DFT results

When Mg1 Na2 S4 Sn1 in I4̄2m is calculated with LDA, the V/N is 20.2 A^3/atom.
When Al12 Mn1 in Im3̄ (+0.75% biaxial strain in the (001) plane) is calculated with GGA-PBEsol, the DOS within ~0.4 eV of EF is 0.302 states/eV per atom, the strain energy is 1.137 meV/atom and the ⟨σ∥⟩ (tension positive) is 1.503 GPa.
We ran r²SCAN on Ag2 Ba1 F8 Ir1 in P2/m (+4.5% biaxial strain in the (100) plane) and found that its largest atomic spin magnetic moment is 0.730 μ_B and its ⟨σ∥⟩ (tension positive) is 3.201 GPa.
We ran PET-OMAD-S (machine-learned potential) on ordered Nb₃In₀.₅Ga₀.₅ in Pm3̄ (+2.4% uniaxial strain along [111]) and found that its V/N is 17.6 A^3/atom.
We ran r²SCAN on tetragonal CrB in I41/amd and found that its lattice parameter a is 2.903 angstrom, its c is 15.60 angstrom, its density ρ is 6.346 g/cm^3, its avg. NN distance rNN is 1.959 angstrom, its shortest bond length from Cr to its first coordination sphere is 2.146 angstrom and its d_max from Cr to its first coordination shell is 2.258 angstrom. In the lab, CrB (I41/amd) shows a = 2.94, c = 15.72 Å (MoB type (low-temperature modification)) and a density of 6200 kg/m³ (tetragonal).
When At1 Lu3 O4 in P4/mmm is calculated with r²SCAN, the direction-averaged hole mass mh (harmonic mean) is 1.173 m_0 and the median photon energy hν for optical transitions is 7.430 eV.
When Al2 Ba2 O5 in P4/mmm is calculated with TM, the direction-averaged hole mass mh (harmonic mean) is 1.033 m_0.
We ran r²SCAN on Y2Pt4PbGa in P-31m and found that its DOS within ~0.4 eV of EF is 0.452 states/eV per atom and its relative energy vs. P3̄m1 ordering is -19.50 meV/atom.
When As3 In5 N2 in Imm2 is calculated with GGA-PBEsol, the DOS within ~0.2 eV of EF is 0.060 states/eV per atom.
We ran HSE on Ruddlesden-Popper Ca₃Ti₂O₇ and found that its calculated bandgap is 4.00 eV. Experimentally, it has a band gap of 3.94 eV (single crystal, 300 K, optical absorption).
When Al1 Ba1 Ir1 Zr1 in F4̄3m is calculated with r²SCAN (remark: doubtful), the density ρ is 9.001 g/cm^3.
We ran r2SCAN+D3(BJ) on C₄H₆N₄O₃S₂ in P1̄ (at 4 GPa) (remark: doubtful) and found that its direction-averaged hole mass mh (harmonic mean) is 4.346 m_0.